First-principles data

NaAuF₆ (space group #148) by BEEF-vdW (remark: without LO-TO splitting) → ω_max(Γ) 575 cm-1
Hg₃ZnS₃Te (space group #160) by Stillinger-Weber (force field) (remark: without LO-TO splitting) → ω_max(Γ) 398 cm-1
V₃Mo₃Ge₂ (space group #155) by MACE-MPA-0 (machine-learned potential) (remark: without LO-TO splitting) → ω_max(Γ) 228 cm-1
Ni2TiAl (space group Fm-3m) by HSE06 (remark: without LO-TO splitting) → ω_max(Γ) 325 cm-1
ScZr₂N₃ (space group #164) by HSE06 (remark: without LO-TO splitting) → ω_max(Γ) 551 cm-1
Nb3Zn2 (space group I4/mmm) by HSE06 (remark: without LO-TO splitting) → ω_max(Γ) 237 cm-1
W₂IrNi (space group #25) by r2SCAN (remark: doubtful: differences from other cells or methods may come from unequal k-meshes, smearings or other settings; without LO-TO splitting) → ω_max(Γ) 228 cm-1
Y₃SbS₂ (space group #71) by PBEsol (remark: without LO-TO splitting) → ω_max(Γ) 281 cm-1
RuAl₇ (space group #123) by PET-OMAD-S (machine-learned potential) (remark: without LO-TO splitting) → ω_max(Γ) 352 cm-1
InSb-IV (space group Cmcm), -1.2% uniaxial strain along [100] by PBEsol (remark: without LO-TO splitting) → ω_max(Γ) 144 cm-1 [observed: unstrained InSb (zinc blende, F-43m): highest zone-centre phonon = 180 cm⁻¹ (Raman spectroscopy)]
strontium monoxide (SrO) (space group #194), initial structure: wurtzite by LDA (remark: without LO-TO splitting) → ω_max(Γ) 337 cm-1 [observed: SrO (Fm-3m): highest zone-centre phonon = 224.2 cm⁻¹ (TO mode)]
Ti3Mg2 (space group R-3m) by EAM (force field) (remark: without LO-TO splitting) → ω_max(Γ) 319 cm-1
CaNi₂AgZn₂ (space group #164) by PBEsol (remark: without LO-TO splitting) → ω_max(Γ) 230 cm-1
HfMo3S6Te2 (space group P3m1) by r2SCAN+D3(BJ) (remark: without LO-TO splitting) → ω_max(Γ) 437 cm-1
Li₄Cl₃Br (space group #221) by PET-OMat-S (machine-learned potential) (remark: without LO-TO splitting) → ω_max(Γ) 276 cm-1
Al₃B₂As₅ (space group #44), constrained to the Ga₃B₂As₅ lattice by r2SCAN (remark: without LO-TO splitting) → ω_max(Γ) 606 cm-1
Ca₂PtNiGe₂ (space group #115) by HISS (remark: without LO-TO splitting) → ω_max(Γ) 221 cm-1
Ag₂SnSSe₂ (space group #36) by PBEsol (remark: without LO-TO splitting) → ω_max(Γ) 287 cm-1
NS (space group P21/c) by HSE06+D3 (remark: without LO-TO splitting) → ω_max(Γ) 1006 cm-1
Cu2ZnHfS2Te2 (space group Fmm2), at 4 GPa by r2SCAN (remark: without LO-TO splitting) → ω_max(Γ) 372 cm-1
MnCo₄Tl₂In (space group #47) by r2SCAN (remark: doubtful; without LO-TO splitting) → ω_max(Γ) 225 cm-1
Cu3Al (space group I4/mmm), on the lattice of Co3Al by MACE-MPA-0 (machine-learned potential) (remark: without LO-TO splitting) → ω_max(Γ) 337 cm-1
BaAu₂Te₂ (space group #164) by rev-vdW-DF2 (remark: without LO-TO splitting) → ω_max(Γ) 124 cm-1
SrCd2O3 (space group Immm) by PBEsol (remark: without LO-TO splitting) → ω_max(Γ) 556 cm-1